Computed values

monoclinic KSbS2 (C2/c); HSE06@PBE; computed largest Eg near the Fermi energy: 2.279 eV; computed energy gap between occupied and unoccupied states: 2.279 eV [experimental value: band gap 1.67 eV (polycrystal, 300 K, database entry flagged as not calculated)]
(11-20)-oriented trigonal CaBe2As2 surface (P-3m1), thickness t = 5.7 Å; DFT-LDA; mean nearest-neighbour (NN) spacing: 2.337 Å; separation of the film's two opposite outermost atomic planes: 4.000 Å; shortest nearest-neighbor distance: 2.168 Å
diamond cubic Si (Fd-3m); DFT (PBEsol); Voigt–Reuss–Hill shear modulus: 61.43 GPa; VRH Young's modulus: 151.3 GPa; stiffness matrix element C11: 156.5 GPa; stiffness matrix element C12: 62.41 GPa; stiffness matrix element C44: 73.44 GPa [experimental value: shear modulus 65.97 GPa (298 K, quasi-isotropic), Young's modulus 165 GPa, C11 165 GPa (cubic, single crystal, 298 K), C12 63.93 GPa (298 K), C44 79.5 GPa (cubic, single crystal, 298 K, picosecond acoustics)]
Al8As7Sb (C2); B3LYP; computed largest Eg near the Fermi energy: 2.576 eV; computed energy gap between occupied and unoccupied states: 2.576 eV
cubic NbN; DFT (PBEsol); electronic DOS in a window of about ±0.4 eV centered on the Fermi energy: 0.443 states/eV per atom; highest Gamma-point phonon wavenumber of the calculated cell: 470.2 cm-1
(110)-oriented zincblende SiC surface, 7.8-Å-thick slab passivated with hydrogen; RPBE+D3; valence band maximum below the vacuum level: 5.04 eV
ZrTiSi2 (Pmn21), (100) surface, 7.5 Å film; r2SCAN meta-GGA; electronic DOS in a window of about ±0.2 eV centered on the Fermi energy: 0.525 states/eV per atom
Rb2ClI (P4/mmm), (110) surface, 11.7 Å film; revPBE+D3(BJ); valence band maximum below the vacuum level: 4.73 eV
(110)-oriented monoclinic CoAl7 surface (P2/m), thickness t = 12.1 Å; r2SCAN meta-GGA; electron work function: 4.09 eV
monoclinic ordered W0.5Mo0.5S2 (Pm), nanosheet, N = 2 layers; optB88-vdW (remark: doubtful); valence band maximum below the vacuum level: 5.64 eV
monoclinic ordered In0.75Ga0.25Se (Pm); SevenNet-0+D3(BJ) (machine-learned potential) (remark: without LO-TO splitting); maximum zone-center phonon frequency (no LO-TO splitting): 251 cm-1
tetragonal Sr2TiMoO6 (I4/m), Al_Ti center, 1 out of 4; DFT (PBE); electronic DOS in a window of about ±0.4 eV centered on the Fermi energy: 0.321 states/eV per atom
tetragonal ordered AlAs0.5P0.5 (P-4m2), neutral V_P center, 64-atom supercell; DFT (PBE); net spin magnetisation per cell: 1 μB; largest atomic spin magnetic moment: 0.126 μB
(110)-oriented elpasolite Rb2KCrF6 surface, thickness t = 6.3 Å; MACE-MPA-0 (machine-learned potential); surface energy: 0.36 J m-2
Cs2SnBr2I4 (I4/mmm), Te substituting for Br, 1 in 8; DFT (PBE); length of lattice vector a: 8.441 Å; cell parameter along the c axis: 11.51 Å; average distance from the dopant site to its nearest neighbor: 2.875 Å; volumetric strain based on volume per atom: -0.681 %
RhCuAl2 (P4/mmm), (110) surface, 6.3 Å film; DFT (PBE); electronic DOS in a window of about ±0.2 eV centered on the Fermi energy: 0.442 states/eV per atom
AlSb, (100) film, about 14 Å thick, with Bi for the outermost Sb; DFT-LDA; electronic DOS in a window of about ±0.2 eV centered on the Fermi energy: 0.441 states/eV per atom
(110)-oriented cubic TaCo2Ag surface (Fm-3m), thickness t = 8.5 Å; DFT (PBE); computed band gap Eg: 0.00 eV
Nb2CN (P-6m2), Cl substituting for C, 1 in 12; DFT-LDA; ΔE_sub: -0.25 eV
Al2GaP3 (P3m1), Pb substituting for Al (site 2 of 2), 1 in 8; DFT (PBE); ΔE_sub: 2.62 eV
(110)-oriented Heusler Co2MnGa surface (Fm-3m), thickness t = 8.0 Å; DFT (PBEsol); surface energy: 2.49 J m-2
SnGe (F-43m); DFT (PBEsol); length of lattice vector a: 6.109 Å
trigonal ordered MoS0.5Se1.5 (P3m1), Sb_S center (site 2 of 2), 1 out of 6; SevenNet-l3i5+D3(BJ) (machine-learned potential); ΔE_sub: 1.68 eV
(001)-oriented tetragonal Na3AsS4 surface (P-421c), thickness t = 10.8 Å; PET-OMat-S+D3(BJ) (machine-learned potential); surface energy: 0.46 J m-2